First-principles data

Within DFT (PBEsol), Na incorporated on the Ca sublattice (Na_Ca) in AuCa₂Pt [Fm3̄m] (1/16 substitution) is found to have a substitutional energy of 1.21 eV. Within hybrid DFT (HSE06), Ge₆SSnTe₆ [Cm] is found to have a computed largest gap near E_F of 0.714 eV and a computed energy separation between the highest filled and lowest empty states of 0.714 eV. Within DFT (r2SCAN), Cr₃Ge₂Hf [P6₃/mmc] (remark: doubtful) is found to have a DOS within ~0.4 eV of E_F of 0.476 states/eV per atom, a degree of spin polarisation around E_F of -57.03 % and a maximum site-projected spin moment of 2.796 μB. The (110) surface of Ti3In [Fm-3m] (4.6 Å film) was studied in DFT (r2SCAN) (remark: doubtful: the cells may differ in a second way, such as a distortion that only some of them made, so their differences needn't come from the stated change), where its net spin moment equals 0.75 μB per atom. Within DFT (r2SCAN), La₂MnPt₃Si₄ [P4̄m2] is found to have a unit-cell parameter a of 4.256 Å, a c lattice constant of 10.14 Å, a calculated density of 9.314 g/cm^3, an avg. NN distance r_NN of 2.633 Å and an average nearest-neighbor distance around Pt (CN = 4) of 2.471 Å. Within DFT (r2SCAN), a neutral vacant S site (Va_S) (next to 2 Mo and 1 V) in a sheet of MoS₄V (supercell of 36 atoms) is found to have a workfunction of 5.89 eV. The (110) surface of VCrRuGa [F-43m] (4.2 Å film) was studied in PBEsol+SOC (remark: doubtful), where its DOS within ~0.2 eV of E_F equals 0.807 states/eV per atom, its maximum site-projected spin moment equals 2.708 μB and its largest magnitude of the atomic orbital moment μ_L equals 0.012 μB. Within DFT (r2SCAN), the BaFeP(100) surface [P4/nmm] (5.7-Å-thick slab) is found to have a net spin moment of 0.86 μB per atom. Within DFT (PBEsol), Fe incorporated on the Co sublattice (Fe_Co) in CoRu₃Si₄Y₂ [P4̄m2] (1/4 substitution) is found to have a DOS within ~0.4 eV of E_F of 0.528 states/eV per atom. Within DFT (PBEsol), a (110) thin film of CaNbRh₂ (~9 Å thick, indexed on the ordered crystal's axes, outermost Ca replaced by Sr) is found to have a DOS within ~0.2 eV of E_F of 0.797 states/eV per atom. Within DFT (r2SCAN), AuTa₃V₈ [P3m1] is found to have an E_f of -0.05 eV/atom. Within B1WC, a neutral vacant K site (Va_K) (next to 6 Bi and 8 K) in AuBi₂K₅ [R3̄m] (supercell of 32 atoms) is found to have a maximum site-projected spin moment of 0.061 μB. A neutral La self-interstitial (Laᵢ) in GeLaPRu₂ [I4mm] (supercell of 25 atoms) was studied in optB86b-vdW, where its DOS within ~0.4 eV of E_F equals 0.424 states/eV per atom. the AuInZr(112̄0) surface [P6₃mc] (4.6-Å-thick slab) was studied in TM (remark: doubtful: it includes the strain energy of another functional's geometry), where its surface energy equals 1.50 J/m^2. the Al₃Co₂(101̄1) surface [R3̄m] (4.7-Å-thick slab) was studied in DFT (LDA) (remark: doubtful: it includes the strain energy of another functional's geometry), where its surface energy equals 1.85 J/m^2. Within hybrid DFT (HSE06), Sb incorporated on the P sublattice (Sb_P) in O₅PW [C2/c] (1/4 substitution) is found to have a substitutional energy of 2.96 eV. Within DFT (PBEsol), the MoN₂Ti₃(100) surface [C2/m] (8.5-Å-thick slab) is found to have a DOS within ~0.2 eV of E_F of 0.732 states/eV per atom. tetragonal AlPt₃ [P4/mbm] was studied in DFT (r2SCAN), where its unit-cell parameter a equals 5.473 Å and its c lattice constant equals 7.875 Å. When AlPt3 (P4/mbm) is measured, a = 5.465, c = 7.804 Å (GaPt3 type, powder XRD with LaB6 standard). Within PBEsol+U, CCrNa₃O₇Si [P2₁/m] is found to have a maximum site-projected spin moment of 2.821 μB. Within HISS, a neutral vacant Ti site (Va_Ti) (site 3 of 3) in S₅TeTi₃ [P3m1] (supercell of 36 atoms) is found to have a DOS within ~0.4 eV of E_F of 0.136 states/eV per atom. A neutral vacant S site (Va_S) (next to 2 Hf and 1 Pt) in HfPt₄S₄Se₆ [C2/m] (30-atom supercell, elemental reference states) was studied in rVV10, where its energy of formation equals 2.30 eV. A neutral Ca antisite on the Ag site (Ca_Ag) in AgCa₄Pt₃ [R3̄m] (32-atom supercell, elemental reference states) was studied in hybrid DFT (HSE06) (remark: doubtful: it includes the strain energy of another functional's geometry), where its energy of formation equals 0.94 eV. Within CAM-B3LYP, Ga₇P₆Sb [R3m] is found to have a computed largest gap near E_F of 3.119 eV and a computed energy separation between the highest filled and lowest empty states of 3.119 eV. Cd incorporated on the vanadium sublattice (Cd_V) in monoclinic lanthanum vanadate (1/4 substitution) was studied in hybrid DFT (HSE06), where its computed largest gap near E_F equals 2.414 eV, its computed energy separation between the highest filled and lowest empty states equals 2.414 eV, its total spin magnetic moment of the cell equals 3 μB and its maximum site-projected spin moment equals 1.102 μB. Measurements on undoped LaVO4 (monoclinic monazite, P21/c) find a band gap of 3.5 eV (powder).